Compound, Space group, Case, Functional, Remark, Result, experimental value
ordered K0.5Na1.5S, No. 115, -, PET-OMat-S (machine-learned potential), -, lowest optical phonon at the zone centre (negative if imaginary) 77.37 cm⁻¹, -
A15 AuTi3, -, -, PET-OMAD-S (machine-learned potential), -, longitudinal speed of sound in a polycrystal 5.161 km/s; transverse speed of sound in a polycrystal 2.919 km/s; elastic Debye temperature 383.6 K, -
In4GaSb5, I-4, -, r2SCAN meta-GGA, -, volume 33.8 Å³/atom, -
Ga3Ni2Ru, No. 123, -, AM05, doubtful: it includes the strain energy of another functional's geometry, formation energy -0.41 eV/atom, -
Mg2AgGaTe4, I-42m, -, TM, -, hole mass (harmonic mean over directions) 0.366 m_e, -
InV2, No. 139, -, PET-OMAD-S (machine-learned potential), -, volume 15.6 Å³/atom, -
B2Ga3Sb5, No. 44, -, DFT (PBEsol), -, volume 23.7 Å³/atom, -
MgZn2Ga3, Cmmm, -, HSE06 hybrid DFT, -, bulk modulus 58 GPa, -
D03 trimanganese silicide, -, -1.2% uniaxial strain along [001], DFT (PBEsol), doubtful, volume 10.7 Å³/atom, unstrained Mn3Si (Fm-3m): volume 11.71 Å³/atom (diffraction)
Ca2AlTaO6, Fm-3m, -, DFT (PBEsol), -, electron effective mass 0.73 m_e, -
Ga2Ru, No. 70, -2% biaxial strain in the (100) plane, r2SCAN meta-GGA, -, lattice constant a 4.792 Å; lattice constant b 8.023 Å; lattice constant c 8.508 Å; density 9.769 g/cm³; mean distance to the nearest neighbour 2.524 Å; shortest distance from Ru to its first shell of neighbours 2.524 Å, "Ga2Ru (orthorhombic TiSi2 type, Fddd): a = 8.19, c = 8.712 Å (ceramic, powder XRD, on the paper's own axes)"
Hf2NbSe2Te4, No. 156, +1.5% uniaxial strain along [11-20], r2SCAN+D3(BJ), -, lattice constant a 3.798 Å; lattice constant c 19.80 Å; density 7.441 g/cm³; mean distance to the nearest neighbour 2.778 Å; shortest distance from Se to its first shell of neighbours 2.674 Å; longest distance from Se to its first shell of neighbours 2.688 Å, -